MACE-MPA-0+D3(BJ) (machine-learned potential) predicts that chalcopyrite CdSnAs$_{2}$ (remark: without LO-TO splitting) has a highest phonon wavenumber at q = 0 (without LO–TO splitting) of 220 1/cm.

optPBE-vdW gives YAuP (P-6m2) a volume per atom of 20.4 Å³ per atom.

AM05 predicts that Sc$_{2}$AuCu (Fm-3m, cubic) (remark: without LO-TO splitting) has a highest phonon wavenumber at q = 0 (without LO–TO splitting) of 231 1/cm.

r²SCAN+D3(BJ) predicts that CsRb$_{2}$MgBr$_{5}$ (Immm, orthorhombic) has a total (electronic + ionic) dielectric constant of 6.1.

In the lab, unstrained SiO2 (P42/mnm) shows an optical gap of 8.75 eV (single crystal, 290 K, optical absorption threshold). HISS gives SiO$_{2}$ (C2, monoclinic) ((010)-plane biaxial strain: -1.6%) a calculated E$_{g}$^dir of 8.540 eV.

hybrid DFT (HSE06) predicts that Ca2Co2AgAuGe4 (C222) (remark: not the ground state; doubtful) has a volume per atom of 19.2 Å³ per atom.

BLYP gives CrMo$_{2}$Co$_{6}$Zn$_{3}$ (Cmmm, orthorhombic) (remark: doubtful: it includes the strain energy of another functional's geometry) a formation enthalpy of 0.06 eV atom⁻¹.

HSE06+D3 predicts that Na$_{2}$TeI$_{6}$ (P-31m, trigonal) (cell parameters taken from Ag$_{2}$TeI$_{6}$) has a calculated bandgap energy of 2.52 eV.

PET-OMAD-S (machine-learned potential) gives Mg5CdS2Se2Te2 (P1) a volume per atom of 27.3 Å³ per atom.

MS1 predicts that ScZrIn (P6$_{3}$/mmc, hexagonal) has a volume per atom of 22.6 Å³ per atom.

DFT (r2SCAN) gives NiAuIn (Imma) a unit cell dimension a of 5.531 Å, a unit-cell parameter b of 6.640 Å, a cell parameter along the c axis of 5.980 Å, a ρ$_{calc}$ of 11.21 g/cm³, an average nearest-neighbour interatomic distance of 2.627 Å and a shortest Ni–X distance (X in the first shell) of 2.627 Å.

DFT (LDA) gives CuAlSeTe (Cc, monoclinic) a calculated bandgap energy of 1.06 eV.